First-principles data

As1 Ba1 H1 Zn1 (P3m1) / r2SCAN / theoretical Kane energy at the minimum direct band gap 0.53 eV / theoretical absorption onset relative to the band gap 0.20 eV
MgCdGa (F-43m) / PBEsol / logarithmic average phonon frequency ω_log 12.4 meV / λep⟨(ħω)²⟩ 92 meV²
cadmium telluromolybdate (P-421m) / r2SCAN+rVV10 / volume per atom 13.8 Å^3/atom; vs measured: volume 14.05 Å³/atom (diffraction)
Cl1 H1 Si1 (Pnma) / r2SCAN+rVV10 / enthalpy of formation -0.55 eV atom⁻¹
Ni3 P10 Si7 (Cm), temperature: 800 / PET-MAD / mean αL (300–800 K) from uMLIP molecular dynamics 6.0 10⁻⁶/K / largest minus smallest linear CTE along the crystallographic axes (300 to 800 K, molecular dynamics with a foundation potential) 1.2 10⁻⁶/K
B1 Be2 N1 (P-3m1) / r2SCAN / volume per atom 6.8 Å^3/atom
alpha-BiBO / r2SCAN / calculated density 4.93 g/cc / E_hull (compound itself excluded from the hull) 12 meV per atom / cohesive energy (E_coh) 6.09 eV atom⁻¹; vs measured: density 5.033 g/cm³ (α, single crystal)
lithium orthoniobate (P-1) / r2SCAN+rVV10 / volume per atom 10.6 Å^3/atom; vs measured: Li3NbO4 (C2/m): volume 9.48 Å³/atom (300 K, diffraction)
Cl1 O1 Rh1 (Pmmn) / r2SCAN+D4 / electron effective mass for density of states calculations 2.36 mₑ / smallest vertical gap to the next band up among states near the conduction band edge 0.10 eV / electron effective mass in the lightest direction 0.34 mₑ / maximum directional electron effective mass 5.78 mₑ / interband spacing to the next-higher band at the electron band edge 0.32 eV / DOS effective mass md* for holes 0.84 mₑ
Au1 Pb1 Ra2 (Fm-3m) / r2SCAN / highest magnetic moment on any atom 0.50 Bohr magnetons / saturation magnetic polarisation Js 0.07 T / absolute value of the spin polarization at EF 67 % / E(lowest non-FM order) − E(FM) 36 meV per magnetic atom
LiNi2MnO4 (Cmmm) / a learned potential, quasi-harmonic to first order, on a structure that the potential relaxed and DFT didn't / direction-averaged linear CTE at 300 K (MLIP) 11.2 10⁻⁶/K / average linear CTE (300–1000 K, MLIP) 13.1 10⁻⁶/K / thermodynamic Grüneisen parameter at 300 K computed with a machine-learned interatomic potential 1.52 / thermal pressure coefficient at 300 K from a machine-learning potential 5.48 MPa/K / αa(300 K) from a machine-learned interatomic potential 10.3 10⁻⁶/K / linear thermal expansion coefficient along the b axis at 300 K from a machine-learned potential 13.6 10⁻⁶/K
La4 O4 Po1 Se1 (P4/mmm), temperature: 300 / Boltzmann equation in PBEsol / mean κL at 300 K (BTE, PBEsol) 4.79 W m⁻¹ K⁻¹